DFT results

| Crystal | Symmetry | System | Theory | Remark | Result | lab value |
|---|---|---|---|---|---|---|
| Hf3TeSe5 | P31m | - | HSE06+D3(BJ) | - | lowest optical phonon at the zone centre (negative if imaginary) 59.64 cm⁻¹ | - |
| LuScB2O6 | R-3 | +1% uniaxial strain along [0001] | HSE06 | - | mean transverse strain -0.239 % | - |
| Pb2O3 | R-3 | - | SevenNet-0 (machine-learned potential) | - | formation energy -1.00 eV/atom | Pb2O3 (P21/c): formation enthalpy = -491.7 kJ/mol, or -1.019 eV/atom (298 K) |
| La2Cu2SbP | P-6m2 | - | TM | - | density of states within about 0.2 eV of the Fermi level 0.810 states/eV per atom | - |
| Nb2CdCl6 | C2/m | - | r2SCAN+D3(BJ)+SOC | - | volume 21.6 Å³/atom | - |
| BaAl2O4 | P6_322 | +1.5% uniaxial strain along [1-100], other dimensions held | B3LYP+SOC | - | calculated band gap 5.82 eV | BaAl2O4 (P63): optical gap = 6.5 eV (roughly, at 10 K, by ultraviolet excitation spectroscopy, on a powder) |
| Hf3BN2 | Immm | - | CHGNet 0.3.0 (machine-learned potential) | without LO-TO splitting | highest zone-center phonon frequency 565 cm-1 | - |
| spinel CdIn2O4 | Fd-3m | +2% biaxial strain in the (110) plane, other dimensions held | r2SCAN | - | energy relative to the unstrained cell 11.04 meV/atom; mean in-plane stress, positive in tension 6.096 GPa | - |